DFT results

Crystal & Space group & Case & Functional & Result & observed \\
\hline
TiGeMoO$_6$ & P$\bar{1}$ & - & HSE06 & calculated least direct gap 1.55 eV; density 5.71 g/cm³ & - \\
Li$_2$MnF$_3$ & P4/mmm & - & HSE06 & calculated least direct gap 2.16 eV; density 2.97 g/cm³; energy above competing phases 160 meV/atom & - \\
KCaGd4YO5Cl6 & P3 & - & HSE06 & calculated least direct gap 1.63 eV & - \\
Cd17Br32 & R-3m & - & HSE06 & calculated least direct gap 1.83 eV & - \\
Ca$_2$SnPF$_3$ & P$\bar{3}$m1 & - & r²SCAN & calculated least direct gap 1.25 eV & - \\
ThZr$_2$S$_6$ & P31m & - & r2SCAN+rVV10 & calculated least direct gap 2.00 eV & - \\
BaYNiO4 & Pnma & - & HSE06 & calculated least direct gap 2.34 eV; density 6.30 g/cm³ & - \\
NbAsS$_5$ & P1 & - & r2SCAN+rVV10 & calculated least direct gap 0.49 eV & - \\
ordered Be$_2$GaGe$_{1.5}$Si$_{0.5}$N$_5$ & P2$_1$ & - & r2SCANh & calculated least direct gap 4.90 eV; energy above competing phases 20 meV/atom & - \\
V$_5$O$_8$ & Cc & - & r2SCAN+U & calculated least direct gap 0.69 eV & - \\
K$_2$O & P6$_3$/mmc & - & HSE06 & calculated least direct gap 3.70 eV & - \\
CuCoInO4 & P2/m & - & r2SCAN+U & calculated least direct gap 0.90 eV & - \\
ZnInPTe & Pmn2$_1$ & - & r2SCANh & calculated least direct gap 1.74 eV; density 5.22 g/cm³; energy above competing phases 5 meV/atom & - \\
ordered In$_{0.25}$Ga$_{0.75}$N & P6$_3$mc & - & HSE06 & calculated least direct gap 2.33 eV & In0.25Ga0.75N (alloy, wurtzite, P63mc): band gap = 2.71 eV (film, spectroscopic ellipsometry) \\
Sb$_2$TeS$_2$O$_{14}$ & C2/m & - & HSE06 & calculated least direct gap 3.75 eV & - \\
Tl2Cd3Te4 & Ibam & - & r2SCAN+rVV10 & calculated least direct gap 0.82 eV & - \\
Si$_4$C$_2$ON$_2$ & Pnma & - & HSE06 & calculated least direct gap 4.19 eV & - \\
CsTaS$_4$ & P$\bar{1}$ & - & HSE06 & calculated least direct gap 1.89 eV; density 3.49 g/cm³; energy above competing phases 75 meV/atom & - \\
Mg3MoN4 & C2/m & - & HSE06 & calculated least direct gap 2.94 eV & - \\
NO$_2$ & C222$_1$ & - & rev-vdW-DF2 & calculated least direct gap 0.97 eV & - \\
CaSnO3 & R-3 & - & HSE06 & calculated least direct gap 5.08 eV & - \\
Sr3MgGeP4 & Pc & - & r²SCAN & calculated least direct gap 0.93 eV & - \\
Ag2MgSnS4 & P-42m & - & HSE06 & calculated least direct gap 1.59 eV; calculated band gap with spin-orbit coupling 1.58 eV & - \\
AgI-IV & - & without spin polarization & r2SCAN+rVV10 & calculated least direct gap 1.72 eV & AgI (P63mc): band gap = 2.8 eV \\
BeB$_{12}$N$_2$ & R$\bar{3}$m & - & HSE06 & calculated least direct gap 3.82 eV & - \\
AgHf$_2$BO$_6$ & P2$_1$/c & - & r²SCAN & calculated least direct gap 1.15 eV & - \\
Sr2Mg3S5 & Cmc21 & - & r²SCAN & calculated least direct gap 2.86 eV & - \\
CoMnTe2 & P-4m2 & - & HSE06 & calculated least direct gap 0.84 eV & - \\
HT-clinoenstatite MgSiO$_3$ & - & - & HSE06 & calculated least direct gap 6.74 eV & MgSiO3 (enstatite, Pbca): band gap = 8.8 eV (300 K, normal-incidence specular reflectance) \\
V$_8$O$_9$ & R$\bar{3}$c & - & r2SCAN+U & calculated least direct gap 0.84 eV & - \\
NiMo$_2$O$_6$ & P4$_2$/mnm & - & HSE06 & calculated least direct gap 2.22 eV; density 6.02 g/cm³ & - \\
Cs2KAs & F-43m & - & HSE06 & calculated least direct gap 1.61 eV & - \\